Relaxed structures from a DFT study of interstitial Cr in BaTiO3 (P4mm)

They can include metastable forms and reference structures, such as a clean host or a free molecule. Learned potentials proposed many of the starting structures, and made any amorphous part.

A periodic cell (Ba12CrO36Ti12, atomic moments summing to 1.7 μB), relaxed in r2SCAN with forces of up to 0.18 eV/Å left:
61
Lattice="-3.972 -7.944 -4.1134 3.972 -7.944 4.1134 -7.944 3.972 4.1134" pbc="T T T"
Ti -5.993 -5.928 -2.151
Cr -3.983 -7.946 -2.055
O -3.961 -9.892 -1.985
O -5.933 -7.947 -1.996
O -2.033 -7.943 -1.987
O -7.945 -5.964 -2.024
O -3.967 -6.001 -1.953
O -2.019 -3.978 -2.036
Ba -3.957 -11.88 -0.015
Ba -0.035 -7.938 -0.01
Ba -7.95 -3.971 -0.023
Ba -3.974 -4.007 -0.001
O -1.964 -13.91 0.104
O -5.923 -9.898 0.1
O -5.956 -5.967 0.145
O -1.979 -5.954 0.144
O -9.935 -5.943 0.074
O -5.944 -2.006 0.104
O -1.965 -1.979 0.091
O -1.985 -9.927 0.155
Ba -3.942 -7.919 0.534
Ti -9.897 -6 1.934
O -5.925 -11.915 2.039
Ti -1.94 -9.969 2.025
Ti -5.955 -9.933 1.962
Ti -6.002 -5.921 2.021
Ti -1.942 -5.922 2.024
Ti -9.89 -1.953 1.951
Ti -5.952 -1.989 1.974
Ti -2.025 -2.021 1.958
O -1.974 -11.917 2.123
O 0.011 -9.958 2.128
O -7.959 -5.951 2.101
O 0.019 -5.932 2.109
O -5.97 -3.968 2.122
O -1.959 -3.966 2.113
O 1.966 -3.967 2.07
O -7.959 -1.987 2.084
O -3.966 -1.997 2.094
O -5.936 0.001 2.079
O -3.97 -9.95 2.165
O -5.973 -7.95 2.16
O -1.936 -7.941 2.172
O -3.955 -5.925 2.173
Ba -7.958 -7.971 4.075
Ba 0.029 -7.955 4.069
Ba -3.957 -7.945 4.132
Ba -3.974 -3.974 4.051
Ba -7.953 0.023 4.061
Ba -3.943 -0.003 4.085
O -5.994 -9.963 4.208
O -6.005 -5.973 4.174
O -1.941 -5.952 4.181
O -5.977 -1.954 4.158
Ti -5.993 -5.993 6.026
Ti -1.937 -5.999 6.036
Ti -5.995 -1.958 6.013
O -3.99 -6.003 6.122
O -6.008 -3.97 6.116
O -3.984 -1.958 6.137
Ba -3.995 -3.993 7.697

A periodic cell (Ba12CrO36Ti12, atomic moments summing to 3.5 μB), relaxed in r2SCAN with forces of up to 0.52 eV/Å left:
61
Lattice="-3.972 -7.944 -4.1134 3.972 -7.944 4.1134 -7.944 3.972 4.1134" pbc="T T T"
Ti -6.009 -5.915 -2.162
O -2.002 -11.898 -2.046
O -3.965 -9.887 -1.997
O -5.923 -7.945 -1.997
Cr -3.978 -7.946 -2.036
O -2.032 -7.945 -1.991
O -7.928 -5.972 -2.019
O -3.978 -6.004 -1.963
O -2.013 -3.99 -2.038
Ba -3.956 -11.875 -0.011
Ba -7.903 -7.946 -0.037
Ba -0.042 -7.937 -0.019
Ba -7.94 -3.973 -0.037
Ba -3.971 -4.01 -0.002
O -1.967 -13.91 0.103
O -5.925 -9.902 0.106
O -9.935 -5.946 0.076
O -5.941 -2.006 0.106
O -1.966 -1.98 0.094
O -1.986 -9.929 0.163
O -5.957 -5.962 0.152
O -1.982 -5.951 0.153
Ba -3.945 -7.922 0.516
Ti -9.885 -6.009 1.931
O -5.928 -11.925 2.039
Ti -1.942 -9.961 2.024
Ti -5.955 -9.934 1.962
Ti -5.988 -5.918 2.018
Ti -1.935 -5.932 2.023
Ti -5.95 -1.99 1.97
Ti -2.033 -2.034 1.953
Ti -9.884 -1.945 1.95
O -1.973 -11.939 2.121
O 0.008 -9.966 2.13
O -7.977 -5.943 2.108
O 0.019 -5.928 2.111
O -5.973 -3.962 2.121
O -1.959 -3.949 2.114
O -7.97 -1.994 2.088
O -3.954 -1.989 2.099
O -5.944 -0.002 2.079
O -3.965 -9.949 2.171
O -5.982 -7.947 2.157
O -1.932 -7.942 2.171
O -3.96 -5.926 2.179
Ba -3.965 -3.969 4.034
Ba -7.963 -7.964 4.069
Ba 0.028 -7.956 4.079
Ba -3.95 -7.946 4.132
Ba -7.957 0.014 4.062
O -5.993 -9.959 4.215
O -6.004 -5.969 4.182
O -1.942 -5.953 4.181
O -5.978 -1.955 4.161
Ti -5.997 -5.984 6.027
Ti -1.949 -5.999 6.032
Ti -5.992 -1.963 6.009
O -3.988 -6.006 6.128
O -6.005 -3.97 6.115
O -3.995 -1.956 6.142
Ba -3.992 -3.987 7.71

A periodic cell (Ba12CrO36Ti12, charge +1, atomic moments summing to 0.9 μB), relaxed in r2SCAN with forces of up to 0.18 eV/Å left:
61
Lattice="-3.972 -7.944 -4.1134 3.972 -7.944 4.1134 -7.944 3.972 4.1134" pbc="T T T"
Ti -6.002 -5.917 -2.167
O -1.996 -11.914 -2.033
O -3.964 -9.886 -1.998
O -5.896 -7.944 -1.992
Cr -3.949 -7.945 -2.045
O -2.01 -7.948 -1.987
O -7.928 -5.975 -2.02
O -3.977 -6.005 -1.969
O -2.008 -3.974 -2.026
Ba -3.958 -11.879 -0.016
Ba -0.034 -7.936 -0.014
Ba -7.956 -3.975 -0.035
Ba -3.973 -4.008 -0.003
O -1.968 -13.91 0.113
O -5.921 -9.901 0.111
O -9.936 -5.945 0.089
O -5.938 -2.007 0.111
O -1.965 -1.98 0.101
O -1.99 -9.924 0.167
O -5.953 -5.964 0.157
O -1.985 -5.958 0.155
Ba -3.958 -7.919 0.535
Ti -9.895 -6 1.924
Ti -9.898 -1.953 1.943
Ti -2.033 -2.031 1.949
O -5.928 -11.926 2.044
Ti -1.944 -9.958 2.015
Ti -5.966 -9.934 1.953
O 1.935 -7.941 2.013
Ti -6.002 -5.913 2.011
Ti -1.94 -5.932 2.014
Ti -5.974 -1.989 1.959
O -1.975 -11.937 2.126
O 0.003 -9.963 2.118
O -7.953 -5.954 2.111
O 0.013 -5.927 2.099
O -5.97 -3.96 2.122
O -1.96 -3.951 2.114
O -7.942 -1.978 2.088
O -3.947 -1.98 2.098
O -5.939 0.007 2.078
O -3.973 -9.956 2.169
O -5.981 -7.959 2.162
O -1.94 -7.944 2.177
O -3.962 -5.923 2.178
Ba -7.96 -7.969 4.066
Ba 0.028 -7.957 4.07
Ba -3.967 -7.946 4.123
Ba -3.976 -3.969 4.05
Ba -7.952 0.022 4.055
Ba -3.945 -0.001 4.078
O -5.998 -9.964 4.225
O -6.004 -5.971 4.186
O -1.935 -5.954 4.185
O -5.978 -1.953 4.166
Ti -6.004 -5.995 6.018
Ti -1.961 -5.998 6.021
Ti -5.997 -1.956 6
O -3.969 -6.002 6.125
O -3.981 -1.964 6.142
Ba -4.003 -3.992 7.703

A periodic cell (Ba12CrO36Ti12, charge +1, atomic moments summing to 2.6 μB), relaxed in r2SCAN with forces of up to 0.13 eV/Å left:
61
Lattice="-3.972 -7.944 -4.1134 3.972 -7.944 4.1134 -7.944 3.972 4.1134" pbc="T T T"
Ti -6.012 -5.91 -2.17
O -1.997 -11.906 -2.035
O -3.96 -9.889 -1.999
O -5.908 -7.944 -1.994
Cr -3.964 -7.949 -2.049
O -2.02 -7.948 -1.985
O -7.925 -5.974 -2.022
O -3.975 -6.007 -1.966
O -2.011 -3.983 -2.027
Ba -3.958 -11.874 -0.017
Ba -0.038 -7.937 -0.016
Ba -7.956 -3.974 -0.033
Ba -3.974 -4.011 -0.004
O -1.968 -13.908 0.109
O -5.922 -9.901 0.11
O -9.933 -5.947 0.087
O -5.939 -2.008 0.112
O -1.966 -1.981 0.098
O -1.987 -9.927 0.169
O -5.956 -5.962 0.16
O -1.981 -5.955 0.157
Ba -3.954 -7.918 0.537
Ti -9.884 -6.011 1.923
Ti -2.04 -2.036 1.946
Ti -9.887 -1.945 1.944
O -5.928 -11.925 2.043
Ti -1.944 -9.956 2.017
Ti -5.963 -9.932 1.952
O 1.935 -7.942 2.009
Ti -5.995 -5.913 2.012
Ti -1.939 -5.933 2.015
Ti -5.969 -1.989 1.96
O -1.972 -11.939 2.126
O 0.005 -9.966 2.121
O -7.963 -5.949 2.11
O 0.017 -5.925 2.1
O -5.973 -3.961 2.126
O -1.955 -3.948 2.115
O -7.953 -1.984 2.089
O -3.945 -1.983 2.096
O -5.941 0.005 2.078
O -3.969 -9.955 2.17
O -5.984 -7.955 2.163
O -1.935 -7.943 2.178
O -3.958 -5.921 2.18
Ba -3.975 -3.969 4.046
Ba -7.96 -7.97 4.069
Ba 0.029 -7.956 4.072
Ba -3.964 -7.946 4.123
Ba -7.952 0.023 4.058
Ba -3.941 0 4.077
O -5.995 -9.962 4.226
O -6.004 -5.972 4.188
O -1.936 -5.953 4.184
O -5.977 -1.953 4.166
Ti -6.003 -5.99 6.02
Ti -1.962 -5.999 6.02
Ti -5.996 -1.962 6
O -3.973 -6.004 6.123
O -3.985 -1.961 6.141
Ba -3.998 -3.991 7.704

A periodic cell (Ba12CrO36Ti12, charge +4, atomic moments summing to 1.8 μB), relaxed in r2SCAN with forces of up to 0.30 eV/Å left:
61
Lattice="-3.972 -7.944 -4.1134 3.972 -7.944 4.1134 -7.944 3.972 4.1134" pbc="T T T"
O -3.956 -5.978 -2.439
Ti -6.032 -5.892 -2.261
O -2.056 -11.835 -2.027
O -7.882 -5.999 -2
O -1.967 -3.965 -2.002
O -3.82 -9.513 -1.857
O -5.544 -7.786 -1.865
Cr -3.608 -7.563 -1.667
O -2.526 -6.495 -0.557
Ba -3.961 -11.826 0.042
Ba -7.863 -7.954 0.018
Ba -0.101 -7.901 -0.014
Ba -3.914 -4.052 0.013
Ba -7.874 -3.993 -0.039
Ba -0.022 -3.973 -0.019
O -5.939 -9.928 0.187
O -1.949 -9.877 0.214
O -5.892 -5.92 0.229
O -5.873 -2.019 0.166
O -1.904 -1.938 0.214
Ba -4.114 -8.095 0.768
O -9.959 -3.961 1.675
Ti -9.767 -1.822 1.793
Ti -9.867 -6.023 1.892
Ti -1.942 -9.996 2.046
O 1.935 -7.915 2.046
Ti -6.006 -5.917 2.04
O -0.043 -5.911 1.981
Ti -5.902 -2.027 1.993
Ti -1.984 -2.026 2.043
O -1.88 -11.952 2.118
O -5.942 -11.918 2.129
Ti -6.084 -10.051 2.082
O -7.962 -9.912 2.103
O -7.992 -5.862 2.096
O -1.866 -3.9 2.111
O -7.931 -1.954 2.104
O -3.864 -1.899 2.15
O -5.923 0.025 2.083
O 0.063 -9.947 2.17
O -1.919 -7.875 2.218
O -6.041 -7.825 2.247
O -3.868 -5.878 2.193
O -5.924 -3.898 2.188
O -3.846 -10.024 2.253
Ti -1.97 -5.982 2.399
Ba -7.986 -7.909 4.049
O -5.879 -9.849 4.07
Ba 0.034 -7.997 4.133
O 1.87 -5.945 4.134
Ba -3.987 -3.936 4.128
O -5.972 1.896 4.114
Ba -3.926 -7.915 4.176
O -5.995 -5.914 4.225
O -1.897 -5.913 4.202
O -5.956 -1.923 4.216
Ti -6.032 -5.922 6.026
Ti -6.066 -1.993 6.042
Ti -2.009 -6.052 6.247
O -3.923 -5.979 6.157
Ba -4.057 -4.014 7.918

A periodic cell (Ba12CrO36Ti12, charge +6), relaxed in r2SCAN with forces of up to 0.36 eV/Å left:
61
Lattice="-3.972 -7.944 -4.1134 3.972 -7.944 4.1134 -7.944 3.972 4.1134" pbc="T T T"
O -3.892 -6.035 -2.529
Ti -6.082 -5.876 -2.208
O -2.072 -11.834 -2.017
O -7.888 -6.014 -1.981
O -1.994 -3.958 -1.982
O -3.773 -9.382 -1.803
O -5.407 -7.737 -1.797
Cr -3.528 -7.473 -1.709
O -2.573 -6.524 -0.56
Ba -7.889 -7.961 0.044
Ba -0.065 -7.917 0
Ba -7.875 -3.987 -0.043
Ba -0.021 -3.978 -0.008
Ba -3.963 -11.865 0.068
Ba -3.917 -3.999 0.055
O -5.956 -9.951 0.172
O -1.952 -9.881 0.197
O -5.888 -5.921 0.203
O -5.879 -2.007 0.169
O -1.896 -1.926 0.269
Ba -4.136 -8.132 0.703
O -10.026 -3.89 1.588
Ti -9.693 -1.752 1.769
Ti -9.852 -6.064 1.912
Ti -1.929 -9.969 2.029
O 1.917 -7.926 2.028
Ti -5.973 -5.912 2.022
O -0.047 -5.916 2
Ti -5.876 -2.026 1.99
O -1.863 -11.965 2.132
O -5.957 -11.928 2.133
Ti -6.107 -10.075 2.069
O -7.972 -9.921 2.107
O -8.009 -5.843 2.088
O -1.858 -3.909 2.125
Ti -2 -2.057 2.087
O -7.922 -1.968 2.12
O -5.928 0.02 2.105
O -3.858 -10.012 2.245
O 0.053 -9.948 2.158
O -1.923 -7.888 2.195
O -6.023 -7.839 2.235
O -3.878 -5.89 2.167
O -5.92 -3.907 2.171
O -3.866 -1.891 2.161
Ti -1.971 -5.994 2.407
Ba -7.991 -7.905 4.038
O -5.865 -9.834 4.077
Ba 0.029 -7.996 4.128
Ba -3.998 -3.952 4.119
O -6.002 1.916 4.142
Ba -3.91 -7.904 4.152
O 1.897 -5.972 4.188
O -6 -5.928 4.208
O -1.914 -5.935 4.211
O -5.962 -1.928 4.226
Ti -6.041 -5.912 5.999
Ti -6.074 -2.013 6.035
Ti -2.046 -6.068 6.246
O -3.943 -5.999 6.151
Ba -4.109 -4.059 7.885

A periodic cell (Ba12CrO36Ti12, charge +1, net moment 3 μB), relaxed in HSE06 with forces of up to 0.13 eV/Å left:
61
Lattice="-3.972 -7.944 -4.1134 3.972 -7.944 4.1134 -7.944 3.972 4.1134" pbc="T T T"
Ti -6.017 -5.901 -2.208
O -2.008 -11.897 -2.05
O -3.938 -9.893 -2.007
Cr -3.968 -7.951 -2.035
O -2.029 -7.955 -1.983
O -5.909 -7.941 -2.006
O -3.986 -6.007 -1.963
O -7.9 -5.949 -2.019
O -2.028 -3.977 -2.028
Ba -7.884 -7.943 -0.054
Ba -3.962 -11.857 -0.032
Ba -0.062 -7.946 -0.034
Ba -7.948 -3.966 -0.042
Ba -3.983 -4.019 -0.024
O -1.977 -13.892 0.116
O -9.922 -5.952 0.089
O -5.934 -2.019 0.101
O -1.967 -1.99 0.096
O -5.913 -9.898 0.153
O -1.988 -9.93 0.229
O -5.953 -5.978 0.208
O -1.99 -5.955 0.207
Ba -3.953 -7.915 0.555
Ti -5.954 -9.932 1.947
Ti -9.875 -6.025 1.879
Ti -2.053 -2.038 1.905
Ti -9.874 -1.945 1.909
Ti -1.939 -9.955 2.027
O 1.941 -7.926 2.009
Ti -5.99 -5.884 2.003
Ti -1.939 -5.921 2.004
Ti -5.958 -1.987 1.958
O -5.94 -11.897 2.072
O -1.956 -11.95 2.131
O 0.014 -9.951 2.126
O -7.992 -5.972 2.116
O 0.028 -5.931 2.099
O -5.983 -4.047 2.15
O -1.935 -3.951 2.118
O -8.04 -1.982 2.093
O -3.876 -1.989 2.1
O -5.937 0.09 2.08
O -3.961 -9.947 2.173
O -5.968 -7.988 2.179
O -1.94 -7.94 2.184
O -3.94 -5.943 2.195
Ba -7.964 -7.968 4.044
Ba -3.962 -3.975 4.031
Ba -7.962 0.024 4.037
Ba -3.95 -7.951 4.128
Ba 0.021 -7.958 4.059
O -6.002 -9.957 4.234
O -6.015 -5.984 4.218
O -1.928 -5.936 4.213
O -5.985 -1.95 4.17
Ti -6.005 -6.002 6.002
Ti -1.956 -6.015 6.012
Ti -6.001 -1.977 5.968
O -3.997 -5.977 6.124
O -4.012 -1.97 6.14
Ba -4.002 -3.988 7.694

A periodic cell (Ba12CrO36Ti12, charge +1, net moment 3 μB), relaxed in DD-RSH-CAM with forces of up to 0.12 eV/Å left:
61
Lattice="-3.972 -7.944 -4.1134 3.972 -7.944 4.1134 -7.944 3.972 4.1134" pbc="T T T"
Ti -6.017 -5.898 -2.221
O -1.993 -11.899 -2.034
O -3.947 -9.898 -2.029
O -5.907 -7.959 -2.009
O -2.011 -8.04 -1.989
Cr -3.957 -7.949 -2.028
O -7.919 -5.97 -2.013
O -4.063 -6.003 -1.969
Ba -3.97 -11.847 -0.038
Ba -0.054 -7.946 -0.031
Ba -7.969 -3.966 -0.05
Ba -3.988 -4.025 -0.029
O -2.001 -13.882 0.122
O -9.908 -5.981 0.093
O -5.918 -2.017 0.143
O -1.979 -1.987 0.102
O -5.911 -9.903 0.194
O -1.99 -9.937 0.243
O -5.962 -5.963 0.243
O -1.987 -5.955 0.186
Ba -3.971 -7.922 0.559
Ti -9.879 -6.025 1.871
Ti -9.929 -1.982 1.917
Ti -6.015 -1.987 1.942
Ti -2.062 -2.041 1.894
Ti -1.946 -9.962 2.009
Ti -5.958 -9.931 1.994
O 1.943 -7.886 2.022
Ti -6.007 -5.891 2.017
Ti -1.934 -5.925 1.99
O -5.933 -11.929 2.069
O -1.982 -11.941 2.138
O 1.971 -11.829 2.078
O -0.004 -9.937 2.121
O -7.963 -5.966 2.121
O 0.011 -5.917 2.08
O -5.951 -3.975 2.142
O -1.951 -3.947 2.109
O -7.848 -1.971 2.085
O -3.894 -1.995 2.103
O -5.914 0.02 2.064
O -3.959 -9.934 2.184
O -5.962 -7.959 2.182
O -1.952 -7.929 2.176
O -3.944 -5.933 2.183
Ba -7.96 -7.983 4.044
Ba -3.966 -3.967 4.039
Ba -7.952 0.027 4.033
Ba 0.019 -7.952 4.054
Ba -3.974 -7.947 4.132
Ba -3.91 -0.021 4.059
O -6.002 -9.972 4.177
O -6.014 -5.954 4.213
O -1.922 -5.947 4.211
O -5.969 -1.943 4.187
Ti -6.024 -6.03 6.004
Ti -1.954 -6.003 5.997
Ti -5.996 -1.975 5.971
O -3.946 -5.975 6.124
O -3.999 -1.971 6.157
Ba -4.01 -3.994 7.685

A periodic cell (Ba12CrO36Ti12, charge +1, net moment 3 μB), relaxed in HSE06 with forces of up to 0.13 eV/Å left:
61
Lattice="-3.972 -7.944 -4.1134 3.972 -7.944 4.1134 -7.944 3.972 4.1134" pbc="T T T"
Ti -6.012 -5.902 -2.209
O -1.994 -11.897 -2.023
O -3.947 -9.885 -2.016
O -5.896 -7.955 -2.001
O -1.994 -8.021 -1.975
Cr -3.939 -7.932 -2.04
O -7.922 -5.972 -2.01
O -4.047 -5.987 -1.96
Ba -3.971 -11.858 -0.037
Ba -0.045 -7.948 -0.027
Ba -7.972 -3.969 -0.042
Ba -3.988 -4.019 -0.024
O -1.993 -13.89 0.121
O -9.916 -5.97 0.094
O -5.925 -2.013 0.134
O -1.973 -1.983 0.093
O -5.915 -9.904 0.173
O -1.993 -9.934 0.223
O -5.961 -5.967 0.219
O -1.987 -5.957 0.168
Ba -3.972 -7.923 0.549
Ti -9.882 -6.02 1.883
Ti -9.929 -1.984 1.927
Ti -6.017 -1.985 1.941
Ti -2.052 -2.034 1.898
Ti -1.949 -9.962 2.004
Ti -5.961 -9.931 1.978
O 1.944 -7.883 2.023
Ti -6.006 -5.897 2.007
Ti -1.937 -5.929 1.985
O -5.934 -11.93 2.065
O -1.988 -11.938 2.137
O 1.969 -11.846 2.086
O -0.006 -9.937 2.124
O -7.957 -5.97 2.124
O 0.005 -5.919 2.085
O -5.949 -3.976 2.139
O -1.951 -3.947 2.107
O -7.862 -1.974 2.087
O -3.894 -1.989 2.101
O -5.917 0.015 2.073
O -3.964 -9.936 2.181
O -5.961 -7.963 2.179
O -1.957 -7.93 2.175
O -3.949 -5.936 2.179
Ba -3.969 -3.973 4.033
Ba -7.95 0.023 4.042
Ba -7.954 -7.985 4.053
Ba 0.016 -7.951 4.058
Ba -3.982 -7.949 4.137
Ba -3.922 -0.012 4.063
O -6.003 -9.974 4.193
O -6.008 -5.958 4.21
O -1.927 -5.949 4.205
O -5.969 -1.944 4.182
Ti -6.022 -6.037 6.009
Ti -1.96 -6.002 5.999
Ti -5.996 -1.978 5.975
O -3.947 -5.979 6.129
O -3.996 -1.971 6.154
Ba -4.009 -3.998 7.691

A periodic cell (Ba12CrO36Ti12, charge +6), relaxed in DD-RSH-CAM with forces of up to 0.14 eV/Å left:
61
Lattice="-3.972 -7.944 -4.1134 3.972 -7.944 4.1134 -7.944 3.972 4.1134" pbc="T T T"
Ti -6.047 -5.995 -2.305
O -3.89 -6.009 -2.146
O -1.975 -11.891 -2.023
O -3.876 -9.855 -1.976
Ba -4.262 -4.013 -0.599
Ba -7.958 -3.959 -0.19
O -1.964 -13.945 0.044
Ba -3.819 -7.703 -0.008
O -6.012 -1.981 0.03
Ba -3.834 -11.88 0.086
O -1.981 -9.827 0.069
O -5.92 -9.75 0.058
O -5.962 -5.972 0.086
O -9.905 -5.931 0.075
O -2.152 -5.324 0.724
O -2.19 -2.613 0.721
Cr -3.007 -3.981 1.663
Ti -9.952 -1.937 1.678
Ti -2 -9.896 1.825
Ti -6.108 -1.935 1.82
O -2.041 -11.912 1.917
Ti -5.878 -9.746 1.949
Ti -6.041 -5.965 1.866
Ti -9.834 -5.796 1.88
O -3.994 -9.88 2.011
O -0.044 -9.946 1.994
O -1.992 -7.911 2.034
O -7.922 -5.921 2.037
O -9.873 -3.936 2.039
O -4.222 -2.723 2.032
O -7.985 -1.97 2.028
O -1.959 -0.023 2.018
O -3.892 1.921 2.029
O -7.896 -9.866 2.091
O -5.863 -7.878 2.068
O -4.14 -5.334 2.071
O -6.23 -3.973 2.067
O -5.839 -0.156 2.098
O 2.012 -8.234 2.238
O 0.078 -6.035 2.217
Ti -1.636 -1.749 2.32
Ti -1.656 -6.181 2.363
O -1.973 -3.959 2.853
O -5.928 -9.914 4.019
Ba -7.966 -7.894 3.98
Ba -7.895 -0.009 4.013
Ba 0.116 -8.168 4.145
Ba -3.955 -7.912 4.068
O -5.973 -5.949 4.139
Ba -7.914 -3.912 4.109
Ba -4.026 0.025 4.052
O -1.942 -6.129 4.199
O -5.99 -2.01 4.365
Ba -4.126 -3.918 4.451
Ti -6.017 -6.016 5.891
O -5.983 -8.005 6.122
Ti -2.021 -5.916 6.084
O -1.958 -4.092 6.109
Ti -5.874 -1.784 6.124
O -3.89 -6.08 6.171
Ba -3.937 -3.954 8.102

A periodic cell (Ba12CrO36Ti12, charge +1, net moment 3 μB), relaxed in DD-RSH-CAM with forces of up to 0.23 eV/Å left:
61
Lattice="-3.972 -7.944 -4.1134 3.972 -7.944 4.1134 -7.944 3.972 4.1134" pbc="T T T"
Ti -6.015 -5.895 -2.208
O -3.935 -9.894 -2.013
Cr -3.969 -7.951 -2.026
O -2.03 -7.953 -1.989
O -5.91 -7.941 -2.014
O -3.986 -6.005 -1.969
O -7.902 -5.945 -2.022
O -2.03 -3.976 -2.034
Ba -3.953 -11.847 -0.031
Ba -0.073 -7.948 -0.036
Ba -7.952 -3.962 -0.047
Ba -3.986 -4.028 -0.022
O -1.982 -13.888 0.129
O -9.918 -5.952 0.102
O -5.93 -2.021 0.094
O -1.966 -1.998 0.109
O -5.91 -9.902 0.163
O -5.958 -5.983 0.217
O -1.99 -5.951 0.226
O -1.984 -9.933 0.256
Ba -3.945 -7.921 0.563
Ti -5.957 -9.931 1.945
Ti -9.878 -6.031 1.876
Ti -2.053 -2.043 1.906
Ti -9.875 -1.941 1.9
Ti -6 -5.888 2.005
Ti -1.929 -5.918 2.01
Ti -5.958 -1.987 1.964
O -1.954 -11.952 2.137
O -5.94 -11.898 2.072
Ti -1.936 -9.958 2.051
O 0.02 -9.954 2.128
O -7.993 -5.974 2.114
O 0.034 -5.928 2.094
O -1.932 -3.951 2.119
O 1.964 -3.955 2.055
O -8.052 -1.98 2.091
O -3.865 -1.993 2.1
O -5.934 0.106 2.074
O -3.965 -9.949 2.173
O -5.972 -7.989 2.174
O -1.933 -7.938 2.187
O -3.94 -5.943 2.196
O -5.987 -4.06 2.151
Ba -7.972 -7.972 4.036
Ba -3.967 -3.976 4.032
Ba -7.961 0.028 4.023
Ba 0.026 -7.958 4.054
Ba -3.948 -7.949 4.118
Ba -3.908 -0.005 4.051
O -6.005 -9.952 4.238
O -6.02 -5.991 4.224
O -1.922 -5.927 4.213
O -5.989 -1.95 4.168
Ti -6.013 -6.003 5.997
Ti -1.949 -6.007 6.004
Ti -6.001 -1.977 5.956
O -3.995 -5.974 6.117
O -6.007 -3.951 6.118
O -4.012 -1.971 6.138
Ba -4.008 -3.988 7.685
